We ran MACE-MPA-0 (machine-learned potential) on BaReO3 (space group P63mc) (remark: doubtful: it relaxed to a cell whose proportions differ from the given one's by over 8%) and found that its lowest optical phonon at the zone centre (negative if imaginary) is -41.88 cm⁻¹. When Ga3Al3NP5 (space group Cm) (+3% uniaxial strain along [010]) is calculated with MACE-MPA-0+D3(BJ) (machine-learned potential), the energy relative to the unstrained cell is 5.503 meV/atom and the uniaxial stress, positive in tension is 3.127 GPa. We ran r²SCAN on Ge3N4 (space group P31c) (-1.6% biaxial strain in the (0001) plane) (remark: without LO-TO splitting) and found that its top optical phonon is 918 cm⁻¹. Experimentally, unstrained Ge3N4 (Fd-3m) has a highest zone-centre phonon of 856 cm⁻¹ (powder, Raman spectroscopy). When RuO2 (space group P42/mnm) is calculated with PBEsol, the volume is 10 Å³ per atom. In the lab, it shows a volume of 10.46 Å³/atom (diffraction). We ran GFN1-xTB (tight binding) on a sheet of PtSSe (+3% biaxial strain in its plane) and found that its calculated smallest direct gap is 1.144 eV. We ran PBE on GaAlN2 (space group #31) (+0.8% equibiaxial strain in (001)) and found that its volume is 11 Å³ per atom. When KNbO3 (space group #221) (-1.5% equibiaxial strain in (110)) is calculated with SevenNet-0+D3(BJ) (machine-learned potential), the lowest optical phonon at the zone centre (negative if imaginary) is -185.7 cm⁻¹. We ran r²SCAN on LaIn2Sn (space group #123) and found that its bulk modulus is 56 GPa. We ran GW (G₀W₀@PBEsol) on ZnTe (space group #216) ((001) plane strained biaxially by +2.4%, remaining dimensions unchanged) and found that its calculated smallest direct gap is 1.580 eV. When unstrained ZnTe (F-43m) is measured, the band gap is 2.3 eV (300 K). We ran PBE on Dy6Mn23Ge (space group #225) and found that its energy of formation is 0.1 eV per atom. We ran PBE on MnPd2Sb (space group #221) and found that its density is 9.405 g/cm³, its mean distance to the nearest neighbour is 2.736 Å and its lattice constant a is 6.504 Å. We ran PBE on L12 Pd3Fe (space group #221) (-1.2% equibiaxial strain in (001)) and found that its density of states within about 0.2 eV of the Fermi level is 0.916 states/eV per atom, its mean Fermi velocity is 2.957 10⁵ m/s, its spin polarisation near the Fermi level is -50.24 %, its largest spin moment on one atom is 3.284 μB, its energy relative to the unstrained cell is 2.682 meV/atom and its mean in-plane stress, positive in tension is -2.442 GPa. As measured, unstrained Pd3Fe (Pm-3m) has an ordered moment of 3 μB (for Fe, atomically ordered, neutron diffraction).